Simulation summary

PBEsol gives Mn2CoNi in Pmmm (-0.5% biaxial strain in the (001) plane) a lattice constant a of 2.440 Å, a unit-cell edge length b of 3.494 Å, a c lattice constant of 4.923 Å, a crystallographic density D$_x$ of 8.998 g cm⁻³, an average nearest-neighbor distance ⟨d$_{NN}$⟩ of 2.431 Å and a shortest Ni–neighbor distance in the first coordination shell of 2.440 Å. r2SCAN gives NaCl-type potassium bromide an average volume per atom of 36.1 Å^3/atom. In experiments on it, the volume is 35.94 Å³/atom (diffraction). r2SCAN+D3(BJ) predicts that CdPSe$_3$ in No. 148 has a lattice constant a of 6.518 Å, a c lattice constant of 20.13 Å, a crystallographic density D$_x$ of 5.117 g cm⁻³, an average nearest-neighbor distance ⟨d$_{NN}$⟩ of 2.314 Å, a shortest Cd–neighbor distance in the first coordination shell of 2.815 Å and a longest Cd bond length in the first coordination shell of 2.859 Å. In experiments on it, a = 6.512 Å (rhombohedral) and the density is 5.03 g/cm³ (rhombohedral, experimental density). HSE06 gives HgSiNSb in No. 156 a calculated energy band gap of 0.00 eV. optB88-vdW gives CdCaPF in No. 129 a formation enthalpy of -1.96 eV atom⁻¹. LDA (VWN) gives Ba2ZrPbO6 in P4/mmm (+3% uniaxial strain along [001]) (remark: doubtful: the gap is so narrow that the bands may be inverted) a harmonic average of the effective mass of holes over crystal directions of 1.551 m0. PET-OMat-S+D3(BJ) (machine-learned potential) gives SrV2P4O14 in P-1 (+1.5% uniaxial strain along [010]) an average volume per atom of 12.5 Å^3/atom. SevenNet-l3i5+D3(BJ) (machine-learned potential) predicts that ZrHfPb$_2$O$_6$ in No. 99 has an average volume per atom of 14.6 Å^3/atom. PBEsol gives ZrSi5N8 in R-3m a harmonic average of the effective mass of holes over crystal directions of 0.634 m0, a Hill shear modulus of 181.9 GPa, a Young's modulus E in the Hill approximation of 442.6 GPa, an elastic stiffness constant C$_{11}$ of 540.6 GPa and an elastic stiffness constant C$_{12}$ of 141.4 GPa. PBE gives AlAuTe$_2$ in No. 160 an average volume per atom of 32.5 Å^3/atom. SevenNet-l3i5 (machine-learned potential) gives GaScY$_6$N$_8$ in No. 12 a bulk elastic modulus of 165 GPa. LDA (VWN) gives SnTiTe4 in P-3m1 (at 6 GPa) a near-Fermi-level density of states (DOS, window half-width ≈ 0.2 eV) of 0.610 states/eV per atom. PBE predicts that RuCo in P3m1 has a magnetic moment of 0.56 μB/atom. revPBE gives ZrZnH$_6$ in No. 166 (under an applied pressure of 20 GPa) (remark: doubtful) a near-Fermi-level density of states (DOS, window half-width ≈ 0.2 eV) of 0.041 states/eV per atom. PBEsol gives ilmenite CdTiO3 in R-3 (+1% biaxial strain in the (0001) plane) a total (electronic + ionic) dielectric constant of 22.6. As measured, unstrained CdTiO3 (R-3) has a static permittivity of 27 (powder, in the basal plane, infrared reflectance). PBE gives In5Sb4Bi in I-4m2 a formation enthalpy of -0.09 eV atom⁻¹. r2SCAN predicts that α-Fe2O3 in R-3c (spins alternating (10-10) planes) has a crystallographic density D$_x$ of 5.288 g cm⁻³ and an average nearest-neighbor distance ⟨d$_{NN}$⟩ of 1.917 Å. When Fe2O3 (hematite, R-3c) is measured, the density is 5.26 g/cm³ (specific gravity). r2SCAN+rVV10 predicts that HfSiN$_2$O in No. 9 (remark: doubtful) has a harmonic average of the effective mass of holes over crystal directions of 1.855 m0. SevenNet-0 (machine-learned potential) predicts that InCu$_3$ in No. 221 has an average volume per atom of 14.4 Å^3/atom. PBE+U predicts that V$_4$MnK$_2$O$_{13}$ in No. 107 has a magnetic moment of 0.15 μB/atom. PBE predicts that BiScO$_3$ in No. 140 has a calculated energy band gap of 0.00 eV. r2SCAN predicts that PtTiSi$_2$ in No. 123 (with the lattice vectors of TiNiSi$_2$) has a near-Fermi-level density of states (DOS, window half-width ≈ 0.2 eV) of 0.509 states/eV per atom and an avg. Fermi velocity v$_F$ of 4.810 10⁵ m/s. PBE+D3(BJ) predicts that cadmium monoxide (CdO) in No. 136 has an average volume per atom of 17.4 Å^3/atom. In the lab, CdO (Fm-3m) shows a volume of 12.94 Å³/atom (diffraction). r2SCAN predicts that Pt$_2$CoFe in No. 225 (remark: not the ground state) has a near-Fermi-level density of states (DOS, window half-width ≈ 0.2 eV) of 0.665 states/eV per atom, an avg. Fermi velocity v$_F$ of 4.386 10⁵ m/s, a spin polarisation near the Fermi level of -63.95 % and a maximum site-projected spin moment of 3.279 μ_B.